Computed values

crystal; symmetry; case; functional; remark; result; measured
ZrTiNb2Si4; Pmm2; -; PBE; -; formation enthalpy -0.4 eV per atom; -
ZnBi2PbO6; R3; -; MACE-MPA-0 (machine-learned potential); -; "polycrystalline shear modulus in the Voigt-Reuss-Hill approximation 20.93 GPa; Young's modulus (Voigt–Reuss–Hill average) 57.68 GPa; elastic tensor component C11 153.8 GPa; elastic tensor component C12 103.0 GPa; elastic tensor component C13 39.79 GPa; elastic tensor component C33 91.56 GPa"; -
CoNi2Cu; P2/m; -; PBEsol; -; "a-axis lattice constant 4.299 Å; b 2.440 Å; lattice constant c 4.320 Å; volumetric mass density 9.389 g/cm^3; mean NN distance 2.440 Å; conventional-cell β 110.6 °"; -
B20 MnSi; P213; -; revTPSS; -; "near-Fermi-level density of states (DOS, window half-width ≈ 0.2 eV) 0.517 states/eV per atom; spin polarization near the Fermi level -72.78 %; maximum local spin moment 1.059 Bohr magnetons"; ordered moment 0.4 μB (cubic B20, for Mn, helimagnetic ordered state)
PbLaScO4; I4mm; uniaxial [001] strain of -1.5%; PBEsol; -; CBM effective mass 0.53 mₑ; -
Na2LiNi3O6; P-1; ε_biax = -3% in the (010) plane; r2SCAN; -; net magnetization 0.2 μB/atom; -
Sn3N4 (tin nitride); P31c; -; HSE06@PBE; -; calculated minimum direct band gap 1.460 eV; Sn3N4 (Fd-3m): band gap 1.6 eV (powder, soft X-ray absorption and emission spectroscopy)
ordered GaAs0.5Sb0.5; Pmn21; -; PET-OMat-S (machine-learned potential); -; average volume per atom 27 Å^3/atom; -
Al3Ni2; R-3m; ε_biax = +2% in the (11-20) plane; EAM (force field); -; "ΔE vs. the undeformed cell 4.359 meV per atom; avg. in-plane stress (+ = tension) 2.360 GPa"; -
ordered Ga0.5Al0.5Bi; P3m1; uniaxial [0001] strain of -2.4%; PBEsol; -; strain averaged over the two transverse directions 0.552 %; -
InAlNSb; P3m1; -; r2SCAN; doubtful; average band velocity magnitude at EF 4.534 10⁵ m/s; -
Pb4SSe2Te; C2/m; uniaxial [010] strain of +2%; GLLB-SC; -; calculated energy gap 0.8 eV; -
Mn3GeO5; P-421m; -; PBE+U; -; formation enthalpy -2.1 eV per atom; -
BiYO2Te; I4mm; uniaxial [100] strain of +0.8%; PBE+D3(BJ); -; calculated minimum direct band gap 1.440 eV; -
ordered Sc0.75In0.25N; C2/m; ε_biax = -1% in the (001) plane; PBE; -; "longest N–X distance (X = first-shell neighbor) 2.360 Å; strain perpendicular to the (001) plane 0.674 %"; -
BaSnO2S; P4/mmm; at a pressure of 2.5 GPa; PBE; -; average volume per atom 18 Å^3/atom; -